Calculations on GaIn3O6 (space group #146) with MACE-MPA-0 (machine-learned potential) yield a volume of 12.3 Å3/atom.
When NbAs (I41md) is measured, the volume is 17.39 Å³/atom (diffraction). With DFT-r2SCAN, we obtain for niobium monoarsenide (NbAs) (space group #194) a volume of 17.9 Å3/atom.
Calculations on K4CuCrS4 (space group #23) with DFT-PBEsol yield a volume of 24.9 Å3/atom.
Calculations on ScSbSTe2 (space group #160) with PET-OMat-S+D3(BJ) (machine-learned potential) yield a volume of 27.3 Å3/atom.
With PET-MAD-S 1.6 (machine-learned potential), we obtain for NbMo3As4 (space group #6) (biaxial ε∥ = -1%, (001) plane) a volume of 16.6 Å3/atom.
As measured, unstrained BN (P63/mmc) has a volume of 9.04 Å³/atom (diffraction). With DFT (LDA), we obtain for h-boron nitride (space group #194) (uniaxial [11-20] strain of +0.8%) a volume of 8.6 Å3/atom.
Calculations on Ni4SiGe3 (space group #31) (uniaxial [001] strain of +3%) with PET-OMat-S (machine-learned potential) yield a volume of 13.4 Å3/atom.
Calculations on WPtSe2Te2 (space group #156) with rev-vdW-DF2 yield a volume of 24.1 Å3/atom.